Calculated properties

Q: What does HISS+SOC give for AgIn (Cmcm)?
A: The calculated band gap is 0.00 eV.

Q: What does HISS+SOC give for Ga1 Hf3 N2 (Immm)?
A: The calculated band gap is 0.00 eV.

Q: What does HSE06+D3(BJ) give for alpha-O (C2/m) (at 4.5 GPa)?
A: The calculated band gap is 3.97 eV.

Q: What does HSE give for GaAl3P3As (P3m1)?
A: The calculated band gap is 2.26 eV.

Task: estimate the HSE result for Cu2 Lu2 S3 Se3 Sr2 (Cm) (under uniaxial strain of +1.5% in the [010] direction).
Answer: calculated band gap 2.13 eV

Q: What does r²SCAN give for B6 Fe1 Ti2 (R-3m)?
A: The calculated band gap is 0.00 eV.

Q: What does PBEsol0 give for ordered ZnS0.25Se0.75 (P-43m)?
A: The calculated band gap is 3.08 eV.

Q: What does r²SCAN give for Co4 Ni1 Pd1 Sc6 (I4/mmm)?
A: The calculated band gap is 0.00 eV.

Task: estimate the B3PW91 result for ordered Hf0.5Zr0.5S2 (P-3m1) (biaxially strained by +2.25% in the (0001) plane).
Answer: calculated band gap 2.16 eV

Task: estimate the vdW-DF-cx result for V2MoAu (P4/mmm) (on the lattice of Ti2MoAu).
Answer: calculated band gap 0.00 eV

Q: What does r2SCANh give for Cd1 Hg3 Se3 Te1 (Cm)?
A: The calculated band gap is 0.20 eV.

Task: estimate the r²SCAN result for Br1 Ca1 I2 K1 (Cmcm).
Answer: calculated band gap 4.16 eV

Task: estimate the HSE result for Ag1 Zn2 (P-3m1) (in the PtZn2 lattice).
Answer: calculated band gap 0.00 eV

Task: estimate the optB88-vdW result for Ba2 H6 Mg1 (Fm-3m).
Answer: calculated band gap 2.50 eV

Task: estimate the HSE result for Nb2Al (I4/mmm) (on the lattice of Nb2In).
Answer: calculated band gap 0.00 eV
Experiment gives unstrained Nb2Al (P42/mnm) a band gap of 0 eV (a metal, no gap).

Task: estimate the evGW0@r2SCAN result for AlBN2 (R3m) (+1.5% shear strain between [1-100] and [0001]).
Answer: calculated band gap 4.33 eV

Task: estimate the TPSS result for NbNiGe (F-43m) (on the lattice of NbNiSn).
Answer: calculated band gap 0.00 eV

Q: What does HSE give for ordered GaP0.8As0.2 (Imm2) (in the Al5P4As lattice)?
A: The calculated band gap is 2.17 eV.
Experiment gives unstrained GaP0.8As0.2 (alloy, F-43m) a band gap of 2.2 eV (300 K).

Q: What does TPSS give for Mg2 Ni1 Pd1 (P4/mmm)?
A: The calculated band gap is 0.00 eV.

Task: estimate the HSE12s result for Mg1 Sn1 Ta2 (P4/mmm).
Answer: calculated band gap 0.00 eV

Task: estimate the PBEsol0+SOC result for AlNbO4 (I41md).
Answer: calculated band gap 4.49 eV

Task: estimate the HSE result for Ge1 Mg2 Rh4 Zr1 (P4/mmm).
Answer: calculated band gap 0.00 eV

Task: estimate the HISS result for S4 Sn1 Ti1 (P3m1) (biaxially strained by -2% in the (0001) plane).
Answer: calculated band gap 1.38 eV

Q: What does LDA (VWN) give for Y2S (P4/nmm)?
A: The calculated band gap is 0.00 eV.

Task: estimate the TM result for RbVOBr3Cl (P1).
Answer: calculated band gap 1.03 eV

Q: What does r²SCAN give for Cs2CaCl2I2 (I4/mmm)?
A: The calculated band gap is 4.96 eV.

Task: estimate the DD-RSH-CAM result for B2 Lu1 O6 Sc1 (R-3).
Answer: calculated band gap 9.11 eV

Q: What does BLYP+D3 give for Br2 Cs2 O1 Rb2 (I4/mmm)?
A: The calculated band gap is 0.21 eV.

Q: What does r2SCAN+D3(BJ)-ATM+SOC give for Cd3 Mg2 Se1 Te4 (I-4m2) (under 4 GPa)?
A: The calculated band gap is 1.62 eV.

Task: estimate the GGA-PBEsol result for indium(II) oxide (I4/mmm) (biaxially strained by +1% in the (001) plane).
Answer: calculated band gap 0.38 eV

Q: What does HSE give for Ir1 Pt1 Si1 (F-43m)?
A: The calculated band gap is 0.00 eV.

Task: estimate the DFT-LDA result for calcium pyrovanadate (P-1).
Answer: calculated band gap 2.82 eV
Experimentally, Ca2V2O7 (P-1) has a band gap of 2.67 eV (powder, UV-visible absorption edge).